hexagonal iron germanide
functional: HSE06 hybrid DFT
V/N: 15.6 Å3/atom
experiment: FeGe (P213): volume = 12.89 Å³/atom (diffraction)

Ba1 O18 Pb5 Sr2 Ta4 in P-6
functional: r²SCAN+rVV10
V/N: 15.9 Å3/atom

F1 I1 K1 in I4/mmm
functional: DFT-LDA
V/N: 25.1 Å3/atom

Ti2InN in R-3m
functional: r²SCAN+SOC
V/N: 14.3 Å3/atom

GaAl2BP4 in Pmm2, at 4.5 GPa
functional: r2SCAN meta-GGA
V/N: 17.3 Å3/atom

Ga2 In3 N8 Sc3 in P2/m
functional: DFT (PBEsol)
V/N: 11.3 Å3/atom

K3 Nb1 S4 in I-43m
functional: DFT (PBEsol)
V/N: 28.2 Å3/atom

Cd1 Mg1 Te2 in Pmc21
functional: HSE06 hybrid DFT
V/N: 34.5 Å3/atom

Ca2 O10 Si1 Sn1 Ti2 in C2, ε_biax = +1.5% in the (010) plane
functional: r²SCAN+D3(BJ)
V/N: 12.5 Å3/atom

Fe1 Ir3 in P4/mmm, ε_biax = +0.75% in the (001) plane
functional: r2SCAN meta-GGA
V/N: 13.9 Å3/atom

aluminum nitride in P42/mnm, ε_[110] = -3%, uniaxial
functional: PET-MAD-S 1.6 (machine-learned potential)
V/N: 10.6 Å3/atom
experiment: unstrained AlN (P63mc): volume = 10.43 Å³/atom (diffraction)

As1 Ga1 In4 Sb4 in R3m
functional: DFT (PBEsol)
V/N: 32.1 Å3/atom